DFT results

Ba2 Ge1 O6 Sn1 in P2₁ by vdW-DF2 => average volume per atom 19.2 Å^3/atom
monoclinic Cu2GeS3 in Cc by PET-OMat-S (machine-learned potential) => lowest zone-center optical phonon frequency (negative if imaginary) 59.07 cm⁻¹
tin sesquioxide (Sn₂O₃) in P2₁/c by DFT-r2SCAN => average volume per atom 14.0 Å^3/atom
Li2CrOF5 in Cm by DFT-HSE06 => calculated electronic band gap 4.34 eV
Be4Si3CN8 in C2 by DFT-r2SCAN => average volume per atom 8.1 Å^3/atom
TiCr5Se6 in P-31m by DFT-PBEsol (remark: doubtful) => VRH Poisson's ratio 0.261, aggregate compressional wave velocity V_P 4.353 km s⁻¹, v_t (polycrystal) 2.476 km s⁻¹, Debye temperature from elastic wave velocities 318.1 K
Al1 In1 N2 in I4̄2d, -1% [001] uniaxial strain by BEEF-vdW => average volume per atom 13.1 Å^3/atom
gold (Au) in Im3̄m by DFT-r2SCAN => average volume per atom 17.7 Å^3/atom [expt.: Au (Fm-3m): volume = 16.88 Å³/atom (293 K, diffraction)]